Calculated properties

NiAs-type vanadium phosphide / DFT-r2SCAN / ΔEf: -0.89 eV per atom; vs measured: formation enthalpy = -255.2 kJ/mol (298 K)
Ti2CSn MAX phase (P63/mmc) / DFT-PBE / ΔEf: -0.75 eV per atom
CsK3H4 (Pm-3m) / DFT-PBEsol / ΔEf: -0.18 eV per atom
In3PSb2 (Imm2) / DFT (LDA) / ΔEf: -0.12 eV per atom
HfGeN₂ (P-6m2) / PET-OMAD-S (machine-learned potential) / ΔEf: -0.55 eV per atom
NaAlGe (P4/nmm) / PET-OMat-S (machine-learned potential) / ΔEf: -0.20 eV per atom
rock-salt ScP (Fm-3m) / DFT-r2SCAN (remark: doubtful: it includes the strain energy of another functional's geometry) / ΔEf: -1.72 eV per atom; vs measured: formation enthalpy = -343 kJ/mol (298 K, Knudsen effusion at 1767-2209 K)
TaSiAs (P4/nmm) / PET-OMAD-S (machine-learned potential) / ΔEf: -0.59 eV per atom
hexagonal niobium diboride / DFT-PBEsol / ΔEf: -0.79 eV per atom; vs measured: formation enthalpy = -0.683 eV/atom (298 K, calorimetry)
Ti₂WAl₅ (P4/mmm) / DFT-r2SCAN / ΔEf: -0.32 eV per atom
Cr3Si-type V₃Au / DFT-PBEsol / ΔEf: -0.09 eV per atom
wurtzite beryllia (P6₃mc) / TPSS / ΔEf: -2.82 eV per atom; vs measured: formation enthalpy = -610.9 kJ/mol, or -3.166 eV/atom (hexagonal, 293 K)